First-principles data

Task: estimate the DFT (r2SCAN) result for cadmium hafnate (CdHfO$_{3}$) (R$\bar{3}$).
Answer: volume 13.1 Å³ per atom

Q: What does r2SCAN+rVV10 give for CsRbPtGe (P3m1)?
A: The net magnetic moment is 0.00 μB per atom.

Q: What does ΔSCF with PBEsol give for Ce:{Y$_{12}$}[Al$_{5}$Ga$_{3}$](Al$_{7}$Ga$_{5}$)O$_{48}$?
A: The emission energy is 2.503 eV.

Q: What does DFT (r2SCAN) give for SrMgNi$_{4}$ (F$\bar{4}$3m)?
A: The formation energy is 0.02 eV per atom.

Task: estimate the DFT (r2SCAN) result for the (100) surface of C15 TaV2 (Fd-3m).
Answer: surface energy 3.02 J/m²

Experiment gives Na2MoO4 (Fd-3m) a formation enthalpy of -364 kcal/mol, or -2.25 eV/atom (298 K).
Task: estimate the r2SCAN+U result for sodium molybdate (Na$_{2}$MoO$_{4}$) (Fd$\bar{3}$m).
Answer: formation energy -2.16 eV per atom

Task: estimate the hybrid DFT (HSE06) result for CsNa$_{2}$BaH$_{5}$ (C2).
Answer: calculated least direct gap 4.21 eV

Q: What does DFT (r2SCAN) give for C14 ScRu$_{2}$?
A: The net magnetic moment is 0.00 μB per atom.

Q: What does VASP (PBEsol with hybrid band edges) give for GaAs–AlAs alloy (32% AlAs) doped with Mg to 10^18.85 cm⁻³ and grown at 900 °C at anion share 0.5?
A: The log10 of the holes per cm³ is 18.78, the acceptor level is 0.0323 eV, the log10 of the compensating charge per cm³ is 17.68 and the supersaturation is 0.0402 eV.

Q: What does DFT (r2SCAN) give for Ag$_{2}$TeCl$_{6}$ (P$\bar{3}$1m)?
A: The electronic permittivity by r2SCAN is 5.98.

Q: What does DFT (PBE) give for the (110) surface of VMo (P4/nmm)?
A: The work function is 4.61 eV.

Task: estimate the r2SCAN+rVV10, averaged at 300 K result for Ga$_{2}$SnO$_{4}$Cl$_{2}$ (C2/m).
Answer: mean hole mass 1.20 mₑ

Measurements on MgO (Fm-3m) find an electronic permittivity of 3.01 (295 K, from oscillator fit to reflectance, infrared reflectance).
Task: estimate the DFT (r2SCAN) result for rock-salt magnesium oxide.
Answer: electronic permittivity by r2SCAN 3.00

Task: estimate the r2SCAN+rVV10 result for NaPd3H2 (Cmmm).
Answer: net magnetic moment 0.00 μB per atom

Q: What does r2SCAN+rVV10 give for the (0001) surface of TlSc$_{2}$InS$_{4}$ (P$\bar{6}$m2) (another cut of the same face) (remark: may be polar)?
A: The surface energy is 0.76 J/m².

Experiment gives AlSb (phase not stated) a band gap of 1.6 eV (indirect, approximate absorption edge, optical absorption).
Q: What does hybrid DFT (HSE06) give for wurtzite aluminum antimonide (P6$_{3}$mc)?
A: The calculated band gap is 1.62 eV.

Task: estimate the ΔSCF with r2SCAN result for the C_B(0,1)–C_N(-1,-1) defect pair in hBN under (−0.5, −0.5)% strain.
Answer: triplet above the ground state 1.90 eV

Q: What does r2SCAN+rVV10 give for gallium antimonate (GaSbO$_{4}$) (P2$_{1}$/c)?
A: The formation energy is -1.87 eV per atom.

Measurements on BaMnO3 (P63/mmc) find a volume of 13.03 Å³/atom (diffraction).
Q: What does r2SCAN+U give for barium manganite (BaMnO$_{3}$) (P4mm)?
A: The volume is 12.5 Å³ per atom.

Task: estimate the the study of doping limits (r2SCAN+rVV10, against HSE06's band edges) result for La$_{4}$O$_{4}$ICl$_{3}$ (P4mm).
Answer: n-type doping limit below the conduction-band bottom -0.48 eV and p-type doping limit above the valence-band top 0.54 eV

Task: estimate the r2SCAN+rVV10 result for NaMgScBr6 (C2).
Answer: density 3.74 g/cm³, energy above competing phases 8 meV/atom and cohesive energy 3.61 eV/atom

As measured, SrO2 (I4/mmm) has a density of 4.71 g/cm³ (tetragonal, X-ray density).
Q: What does DFT (r2SCAN) give for strontium peroxide (SrO$_{2}$) (I4/mmm)?
A: The density is 4.76 g/cm³, the energy above competing phases is 9 meV/atom and the cohesive energy is 4.58 eV/atom.

Experiment gives AlF3 (R-3c) a volume of 10.90 Å³/atom (diffraction).
Q: What does r2SCAN+rVV10 give for AlF3 (Pm-3m)?
A: The volume is 11.6 Å³ per atom.

Q: What does DFT (r2SCAN) give for the (110) surface of Ta$_{4}$SiSb$_{2}$ (I4/mcm) (remark: on (110), with the saddle 0.20 eV below the gas)?
A: The barrier to splitting gaseous H2 in r2SCAN is 0.00 eV.

Q: What does BEEF-vdW give for Sc2HCl (P3m1)?
A: The net magnetic moment is 0.00 μB per atom.

Task: estimate the learned potential, on a structure that it relaxed and DFT didn't result for the (111) surface of MgCu$_{2}$ (Fd$\bar{3}$m).
Answer: adsorption energy of H by a learned potential, which relaxed the structure -0.46 eV, adsorption energy of CH3 by a learned potential, which relaxed the structure 0.54 eV and adsorption energy of H less that of CH3 by a learned potential, which relaxed the structure -0.99 eV

In experiments on LiH2IO (Pm-3m), the formation enthalpy is -590.5 kJ/mol (powder, 298.15 K, National Bureau of Standards evaluation of thermochemical measurements).
Q: What does DFT (r2SCAN) give for LiI·H$_{2}$O (Imma)?
A: The formation energy is -1.22 eV per atom.

Q: What does DFT (r2SCAN) give for KAlGe (P4/nmm)?
A: The density is 3.02 g/cm³, the energy above competing phases is -85 meV/atom, the cohesive energy is 3.05 eV/atom and the states at Fermi level is 0.15 per eV per atom.

Q: What does VASP (PBE, half hole) give for the +1% strained F-Si(O)-O-Si-OCH$_{3}$ dimer?
A: The Si 2p shift of the right atom is 1.59 eV.

Task: estimate the r2SCAN+rVV10 result for Na$_{3}$TcO$_{5}$ (P4/nmm).
Answer: formation energy -1.74 eV per atom

Task: estimate the r2SCAN+rVV10 result for Ag9GaTeS5 (P213).
Answer: density 6.92 g/cm³, energy above competing phases -1 meV/atom and cohesive energy 3.33 eV/atom

Task: estimate the DFT (r2SCAN) result for interstitial hydrogen in CmNiSi$_{3}$ (I4mm).
Answer: binding energy of one added H atom -0.93 eV, volume that one added H atom takes up 4.6 Å³ and change of the cell's net moment with one H atom added 0.03 μB